In experiments on C (graphene, P63/mmc), the work function is 4.39 eV (monolayer, threshold X-PEEM). A 2D form of C in Fmmm (number of layers: 3) was studied in DFT-LDA, where its work function φ equals 4.51 eV.